DFT results

We ran PBEsol on the (211) surface plane of cubic CoNi$_{3}$H$_{8}$ (space group Pm$\bar{3}$m, no. 221) (spin polarization neglected) and found that its E$_{surf}$ is 0.9 J m⁻².
When trigonal BaGa$_{2}$O$_{4}$ (space group P$\bar{3}$1m, no. 162) is calculated with r²SCANh (remark: without LO-TO splitting), the highest optical phonon frequency at Γ is 876 cm-1.
When hexagonal WTe (space group P6$_{3}$/m, no. 176) is calculated with r²SCAN+rVV10, the compression modulus is 32 GPa.
When orthorhombic GaSbI (space group Pnna, no. 52) is calculated with HSE06+D3, the mean atomic volume is 32 A^3/atom.
We ran r2SCAN on NiAsTe (space group P213) and found that its total magnetic moment per atom is 0.0 Bohr magnetons per atom.
When CrTiNbO6 (space group P-421m) is calculated with r2SCAN, the ρ is 4.98 g/cm^3, the energy relative to competing phases is 6 meV atom⁻¹ and the cohesion energy is 6.43 eV/atom.
We ran r2SCAN on the (10-14) surface of Ca3La4Si4S5 (space group R-3m) and found that its E$_{surf}$ is 0.9 J m⁻².
We ran linear response in r²SCAN on Zr3Nb3C (space group Fd-3m) (spin-orbit: if heavy) and found that its λ is 1.26.
We ran r²SCAN+rVV10 on YTe (space group P63/mmc) and found that its ρ is 6.13 g/cm^3, its energy relative to competing phases is 19 meV atom⁻¹, its cohesion energy is 4.98 eV/atom and its total DOS at the Fermi energy is 0.63 per eV per atom.
When orthorhombic Ag$_{3}$PTe$_{4}$ (space group Pmn2$_{1}$, no. 31) is calculated with r²SCAN+rVV10 with independent particles and HSE06's gap, the variation of the optical absorption onset with polarisation is 0.36 eV, the ion-clamped dielectric constant within the independent-particle approximation (IPA) is 11.45, the theoretical maximum solar cell efficiency for a film 500 nm thick is 19.4 % and the absorption coefficient at 589 nm is 20.59 per μm.
We ran r²SCAN+rVV10 on Rb3LiBr4 (space group R-3c) and found that its total magnetic moment per atom is 0.0 Bohr magnetons per atom.
We ran r²SCAN+rVV10 on W2As4Te3Se (space group Pm) and found that its compression modulus is 35 GPa.
When Hf3Ti2SiO12 (space group I41/a) is calculated with r2SCAN, the compression modulus is 229 GPa.
When NaPtAlO4 (space group Imma) is calculated with r2SCAN, the G-modulus is 62 GPa and the Young's modulus is 165 GPa.
When Bi2Sn2Te3 (space group R-3m) is calculated with rev-vdW-DF2, the total magnetic moment per atom is 0.0 Bohr magnetons per atom.
When cubic LiCo$_{4}$GaO$_{8}$ (space group F$\bar{4}$3m, no. 216) (temperature: 300) is calculated with Boltzmann equation in r²SCAN+U, the r2SCAN+U direction-averaged lattice thermal conductivity κ$_{L}$ at 300 K is 79.6 W/mK, the minimum over directions of the lattice thermal conductivity κ$_{l}$ at 300 K from Boltzmann transport using r2SCAN with a Hubbard U correction is 79.58 W/mK, the ratio of maximum to minimum directional lattice thermal conductivity at 300 K from the Boltzmann transport equation with r2SCAN+U is 1.00, the r2SCAN+U BTE mode-averaged phonon linewidth normalized by frequency at 300 K is 0.29 % and the proportion of κ$_{lat}$ due to intermode phonon tunnelling at 300 K (Boltzmann transport, r²SCAN+U) is 0.51 %.
When hexagonal LiAuGa (space group P6$_{3}$/mmc, no. 194) is calculated with PBEsol, the E$_{form}$ is -0.5 eV/atom.
When orthorhombic Pd$_{3}$B (space group Pnma, no. 62) is calculated with r2SCAN, the mean atomic volume is 13 A^3/atom. When Pd3B (Pnma) is measured, the volume is 12.49 Å³/atom (diffraction).
When tetragonal Sr$_{2}$Bi$_{2}$ZnTi$_{3}$O$_{12}$ (space group P4$_{2}$cm, no. 101) is calculated with r2SCAN, the E$_{form}$ is -2.7 eV/atom.
We ran HSE06 on orthorhombic La$_{2}$Bi$_{12}$O$_{14}$(TeO$_{3}$)$_{4}$TeSe$_{2}$ (space group Fmm2, no. 42) and found that its computed VBM–CBM gap is 1.2 eV.
We ran r²SCAN+rVV10 on cubic TbSb (space group Fm$\bar{3}$m, no. 225) and found that its G-modulus is 42 GPa and its Young's modulus is 104 GPa.
When RuSi2 (space group Cmce) is calculated with r2SCAN, the E$_{form}$ is -0.6 eV/atom. In the lab, RuSi2 (phase not stated) shows a formation enthalpy of -16 kcal/mol (298 K).
We ran HSE06 on orthorhombic ScAsSe$_{2}$S (space group Pnma, no. 62) and found that its HSE06 minimum same-k energy spacing from the lowest conduction band to the next near the conduction band minimum (up to 5 eV) is 0.08 eV and its HSE06-calculated limited DOS effective mass of electrons is 0.74 mₑ.
When α-TeO$_{2}$ (space group P4$_{1}$2$_{1}$2, no. 92) is calculated with r2SCAN (remark: with a line 79% as strong at 116 cm⁻¹), the position of the strongest Raman peak above 50 cm⁻¹ is 642 cm-1.